Simulation summary

compound; space group; system; measured; theory; remark; result
GeSb2SeTe3; -; nanosheet, uniaxial ε = -0.5% along the shortest lattice translation; -; PBEsol; doubtful; electron affinity 4.75 eV
CdZnSn2O6; R3, no. 146; -; -; PBEsol; -; hole mass (harmonic mean over directions) 2.456 m_e
ZrNbCl6; Fm-3m, no. 225; -; -; PBE; -; density of states within about 0.2 eV of the Fermi level 0.696 states/eV per atom
Ag2GaVTe4; I-4, no. 82; +1% uniaxial deformation along [001]; -; BLYP; -; magnetic moment 0.25 μB per atom
WTi3Si4; Pmm2, no. 25; at p = 8 GPa; -; r2SCAN; -; "longest distance from W to its first shell of neighbours 2.928 Å; change in volume -4.630 %"
HfZrCrN3; P3m1; -; -; WC; -; "density of states within about 0.4 eV of the Fermi level 0.304 states/eV per atom; largest spin moment on one atom 1.880 μB"
MoTe2; -; nanosheet; -; PBE; -; mean in-plane Young's modulus of the sheet 78.53 N/m
HfW2N3; P-3m1, no. 164; -; -; PET-OMAD-S (machine-learned potential); -; formation energy -0.60 eV per atom
GaSb; I-4m2, no. 119; -1.5% uniaxial deformation along [110]; -; PET-MAD-S 1.6 (machine-learned potential); -; volume 23.3 Å³ per atom
6H-SiC; -; initialized in form 1 of P63mc; density 3210 kg/m³ (6H, 300 K), a = 3.081, c = 15.17 Å (6H, 298 K); PBE; -; "density 3.172 g/cm³; mean distance to the nearest neighbour 1.895 Å; lattice constant a 3.095 Å; lattice constant c 15.19 Å; shortest distance from Si to another atom 1.894 Å"
GeBiSbSe4; I-4m2, no. 119; -; -; PBEsol; -; volume 26.0 Å³ per atom
cubic BaFeO3; -; (001)-plane biaxial strain: +1%; unstrained BaFeO3 (R3m): volume 13.08 Å³/atom (293 K, diffraction); MACE-MPA-0 (machine-learned potential); -; volume 13.2 Å³ per atom
TiMoCoAl5; P4/mmm, no. 123; +1% uniaxial deformation along [100]; -; PBE; -; "lattice constant c 8.378 Å; density 4.762 g/cm³; mean distance to the nearest neighbour 2.651 Å; shortest distance from Mo to its first shell of neighbours 2.651 Å; longest distance from Mo to its first shell of neighbours 2.872 Å; mean transverse strain -0.405 %"
ordered SnS0.5Se0.5; Pmn21, no. 31; (010)-plane biaxial strain: +1.5%; -; rev-vdW-DF2; -; calculated band gap 0.78 eV
LiInSe2; P-4m2; -; LiInSe2 (Pna21): Debye temperature 265 K (calorimetric, adiabatic microcalorimetry from 2 K); PBEsol; -; elastic Debye temperature 197.0 K
ZnIn6SnN8; P3m1, no. 156; constrained to the ZnIn6GeN8 lattice; -; HSEsol; -; calculated smallest direct gap 0.531 eV
Hf2ZrS5Te; P3m1, no. 156; (0001)-plane biaxial strain: +2.4%; -; vdW-DF; doubtful; density of states within about 0.2 eV of the Fermi level 0.126 states/eV per atom
ordered CdS0.8Te0.2; R3m, no. 160; -; -; PBEsol; -; volume 26.5 Å³ per atom
BaPbTi2O6; Amm2, no. 38; -; -; PBEsol; -; "lattice constant a 7.850 Å; lattice constant b 5.635 Å; lattice constant c 5.692 Å; density 7.074 g/cm³; mean distance to the nearest neighbour 2.031 Å; shortest distance from Pb to its first shell of neighbours 2.454 Å"
WMoS3Se; P3m1, no. 156; +2.4% (0001) biaxial strain, out-of-plane dimension fixed; -; PBE+D3(BJ); -; electron effective mass 0.42 electron masses
Sn5Ge7; C2, no. 5; (010)-plane biaxial strain: +3%; -; r2SCAN; -; "lattice constant a 9.164 Å; lattice constant b 8.795 Å; lattice constant c 7.768 Å; density 5.846 g/cm³; mean distance to the nearest neighbour 2.609 Å; shortest distance from Sn to its first shell of neighbours 2.687 Å"
CsCl-type CsH; Pm-3m; +0.75% shear strain between [110] and [001]; -; revPBE; doubtful; electron effective mass 0.40 electron masses
PbCdI4; P3m1; +1.2% biaxial strain in the (0001) plane; -; revPBE+D3(BJ); -; "energy relative to the unstrained cell 1.161 meV/atom; mean in-plane stress, positive in tension 0.428 GPa"
ScSbSe3; R3m, no. 160; -; -; PBE+D3(BJ); -; lowest optical phonon at the zone centre (negative if imaginary) 58.25 cm⁻¹